Computed values

- Sr3Ga2As4 (strontium gallium arsenide) (space group C2/c, no. 15): r²SCAN computed minimum direct band gap 1.21 eV
- MgZrN2 (magnesium zirconium nitride) (space group I41/amd, no. 141): HSE06 computed minimum direct band gap 1.58 eV
- Al4SiC4 (space group Pnma, no. 62): r2SCAN+rVV10 computed minimum direct band gap 1.59 eV [experiment: Al4SiC4 (hexagonal wurtzite-type Al4SiC4, P63mc): smallest direct gap = 3.2 eV (phase modulated spectroscopic ellipsometry)]
- Ti3SnO8 (titanium tin oxide) (space group Cmmm, no. 65): HSE06 computed minimum direct band gap 3.36 eV